Calculated properties

RuRhCo₂ (No. 156), +1.5% biaxial strain in the (0001) plane, other dimensions held / rSCAN / DOS within ~0.2 eV of EF: 1.050 states/eV per atom / mean carrier speed at the Fermi energy: 3.421 10⁵ m/s / spin polarization ratio near the Fermi energy: -19.49 % / largest local spin magnetic moment μ_spin: 1.959 Bohr magnetons
double perovskite barium iron molybdate, +1.5% uniaxial strain along [111], other dimensions held / LDA+U / DOS within ~0.2 eV of EF: 0.179 states/eV per atom / spin polarization ratio near the Fermi energy: -98.68 % / largest local spin magnetic moment μ_spin: 3.961 Bohr magnetons; vs lab value: Ba2FeMoO6 (Fm-3m): ordered moment 4.1 μB (for Fe, give or take 0.1, at 10 K, by neutron diffraction, on a powder)
AgCo₂Ni (No. 99) / LDA / DOS within ~0.2 eV of EF: 1.083 states/eV per atom / mean carrier speed at the Fermi energy: 2.750 10⁵ m/s / spin polarization ratio near the Fermi energy: -65.84 % / largest local spin magnetic moment μ_spin: 1.656 Bohr magnetons
rock-salt VC (Fm-3m) / LDA / DOS within ~0.2 eV of EF: 0.550 states/eV per atom / mean carrier speed at the Fermi energy: 4.750 10⁵ m/s